Computed values

crystal; symmetry; observed; functional; average volume per atom [Å3/atom]
Co3RuIr4; P4/mmm; -; r2SCAN; 13
ZrSb(PO4)3; R3c; -; r2SCAN; 14
tetragonal Ga2 Ir1 La1 Pd1; P4/nmm, #129; -; r2SCAN; 19
altaite (PbTe); -; volume 33.73 Å³/atom (diffraction); r2SCAN+rVV10; 34
orthorhombic Al1 Au3 Y2; Fmmm, #69; -; r2SCAN; 21
monoclinic Cl2 Rh2 S1 Te1; Cm, #8; -; r2SCAN+rVV10; 21
monoclinic F5 O3 V4; Cm, #8; -; r2SCAN+U; 11
monoclinic Ru1 Sc1 Zr1; C2/m, #12; -; r2SCAN; 20
orthorhombic Te2 Y7; Pnma, #62; -; r2SCAN+rVV10; 31
monoclinic Ba1 Rh2 Sn2; P21/c, #14; -; r2SCAN; 26
monoclinic O5 Sn1 Sr1 V1; C2/c, #15; -; r2SCAN+U; 14
tetragonal ordered Sr0.5Ca0.5Bi3; P4/mmm, #123; -; r2SCAN+rVV10; 31
tetragonal Al1 In1 Mg1 O4; P4122, #91; -; r2SCAN; 11
orthorhombic Ba1 O3 Te1; Pnma, #62; Ba1 O3 Te1 (P21/m): volume 18.76 Å³/atom (diffraction); r2SCAN; 20
orthorhombic B4 Rh5 Y2; Fmmm, #69; -; r2SCAN; 13
Nb3WMn4; Pmmm; -; r2SCAN; 14